Simulation summary

formula	space group	case	theory	remark	V/N [Å³ per atom]	lab value
Zn2PbTl2S4	C2/m	-	PBEsol	-	24.0	-
Pt3Mg5	Cmmm	-	r²SCAN	-	16.4	-
Al2Ag2S3Te	C2	-	HSE06	-	23.5	-
SbSeBr	P3m1	-	MACE-MPA-0+D3(BJ) (machine-learned potential)	-	30.5	-
TiErSi	P4/nmm	-	MACE-MPA-0 (machine-learned potential)	-	19.8	-
VCaF5	Immm	-	PBEsol	not the ground state; doubtful: it relaxed to a cell whose proportions differ from the given one's by over 8%	14.7	-
Nb2SbO7F	Cmmm	(001)-plane biaxial strain: +1.5%	r²SCAN	-	12.3	-
Cu2Cd2MgO5	Cm	-	PET-OMat-S (machine-learned potential)	not the ground state	13.0	-
PbTe	Pm-3m	-	PBEsol	-	29.6	PbTe (Fm-3m): volume 33.36 Å³/atom (120 K, diffraction)
Ge5C3	P-43m	-	LDA	-	14.3	-
BaLuP2O8	P-3m1	-2% biaxial strain in the (0001) plane	PET-OMAD-S (machine-learned potential)	-	15.2	-
RbIn2TlSe4	P-6m2	-	rSCAN	-	28.0	-